According to PBE, Mn2Co2N (Cmmm, #65) (uniaxial strain ε = +0.5% along [100]) has a magnetic moment of 1.40 μ_B/atom. According to PBEsol, TaNbCrC3 (Imm2, #44) has a magnetic moment of 0.33 μ_B/atom. According to PBEsol, GaMn (Pm-3m) (remark: not the ground state) has a magnetic moment of 0.00 μ_B/atom. Measurements on unstrained VBO3 (R-3c) find a net moment of 0.362 μB/atom (from static magnetisation). According to PBE, calcite-type vanadium(III) borate (biaxially strained by -2.4% in the (0001) plane) has a magnetic moment of 0.40 μ_B/atom. According to PBEsol, VFe3N (P4/mmm, #123) (biaxially strained by -0.5% in the (110) plane) (remark: doubtful) has a magnetic moment of 0.72 μ_B/atom. At the PBE+D3(BJ) level, VW2MoS8 (P3m1) (at 1 GPa) shows a magnetic moment of 0.06 μ_B/atom. In experiments on Co (Fm-3m), the saturation moment per atom is 1.7 μB (close-packed cubic). According to optB88-vdW, fcc cobalt metal has a magnetic moment of 1.63 μ_B/atom. When FePt (P4/mmm) is measured, the saturation moment per atom is 1.7 μB (magnetization). At the PBEsol level, iron platinum (R-3m, #166) shows a magnetic moment of 1.57 μ_B/atom.